Task: estimate the MACE-MPA-0 (machine-learned potential) result for pyrochlore Cd₂Nb₂O₇.
Answer: cell volume per atom 13 Å³ per atom
In the lab, Cd2Nb2O7 (Fd-3m) shows a volume of 12.67 Å³/atom (diffraction).

Q: What does GGA-PBE give for Ba₄HfZrTi₂O₁₂ (Amm2) ((100) biaxial strain, ε = +2%)?
A: The cell volume per atom is 15 Å³ per atom.

Task: estimate the PET-OMat-S (machine-learned potential) result for AuCdGa₄ (Pmn2₁).
Answer: formation energy from the elements 0.0 eV atom⁻¹

Task: estimate the r²SCAN result for ScGa₂AlO₆ (R3).
Answer: calculated lowest direct bandgap 4.882 eV

Task: estimate the rigid-ion Morse (force field) result for MgZn2O3 (Cm) (+2% biaxial strain in the (001) plane).
Answer: cell volume per atom 12 Å³ per atom

Q: What does GLLB-SC give for cubic BaTiO₃ (Pm3̄m) (uniaxial strain ∥ [110]: -0.5%)?
A: The calculated band gap is 3.7 eV.
In the lab, unstrained BaTiO3 (Pm-3m) shows a band gap of 3.41 eV (thermal gap from high-temperature equilibrium conductivity (above 600 C), conductivity minimum vs PO2).

Task: estimate the GGA-PBEsol result for Mg₄ZrTiO₈ (C2/m) (uniaxial strain ∥ [001]: +1.5%).
Answer: cell length a 10.50 angstrom, b 5.989 angstrom, c lattice constant 6.225 angstrom, mass density 3.820 g cm⁻³, mean nearest-neighbour (NN) spacing 1.993 angstrom and smallest first-neighbour distance of oxygen 1.941 angstrom

Task: estimate the WC result for Co₆Pd (C2/m) ((100) biaxial strain, ε = -1%).
Answer: electronic density of states near the Fermi level (within about 0.2 eV) 1.038 states/eV per atom, spin polarization near EF -71.92 % and maximum site-projected spin moment 1.696 Bohr magnetons

Q: What does PBE+U give for GdLuO₃ (Pnma)?
A: The net magnetic moment μ is 1.4 Bohr magnetons per atom.

Task: estimate the LDA result for GeSi₄C₅ (R3m) ((0001) biaxial strain, ε = +3%).
Answer: direction-averaged hole mass mh (harmonic mean) 0.553 m₀

Task: estimate the SCAN result for Hf₂TiVN₄ (P2/m) (remark: doubtful: it includes the strain energy of another functional's geometry).
Answer: formation energy from the elements -1.8 eV atom⁻¹

Q: What does rev-vdW-DF2 give for AlB₃N₄ (P6̄m2) (at 6 GPa)?
A: The volumetric change is -14.89 %.